Computed values

We ran rVV10 on a nanosheet of Bi2Ga2As3Br3 (remark: without LO-TO splitting) and found that its highest-frequency Γ mode without LO–TO splitting is 308 cm⁻¹.
We ran r2SCAN meta-GGA on rhombohedral SnSiC2 (R3m) (remark: without LO-TO splitting) and found that its highest-frequency Γ mode without LO–TO splitting is 874 cm⁻¹.
We ran DFT (PBEsol) on cubic cadmium indium sulfide (Fd-3m) (remark: without LO-TO splitting) and found that its highest-frequency Γ mode without LO–TO splitting is 351 cm⁻¹. When it is measured, the highest zone-centre phonon is 366 cm⁻¹ (spinel, single crystal, Raman, A1g mode).
When rock-salt SrTe (Fm-3m) is calculated with DFT-LDA (remark: without LO-TO splitting), the highest-frequency Γ mode without LO–TO splitting is 125 cm⁻¹.
We ran revPBE on AuScZn2 (Fm-3m) (remark: without LO-TO splitting) and found that its highest-frequency Γ mode without LO–TO splitting is 231 cm⁻¹.
When rock-salt ErSb (Fm-3m) is calculated with PET-OMat-S (machine-learned potential) (remark: without LO-TO splitting), the highest-frequency Γ mode without LO–TO splitting is 131 cm⁻¹.
When tetragonal Ni-Cu-Al compound NiCuAl2 (P4/mmm) (-4.5% (110) biaxial strain) is calculated with DFT-LDA (remark: without LO-TO splitting), the highest-frequency Γ mode without LO–TO splitting is 423 cm⁻¹.
When Ge3Si7 (Cm) is calculated with SevenNet-0 (machine-learned potential) (remark: without LO-TO splitting), the highest-frequency Γ mode without LO–TO splitting is 400 cm⁻¹. Experimentally, Ge3Si7 (alloy, Fd-3m) has a highest zone-centre phonon of 499 cm⁻¹ (film, Raman).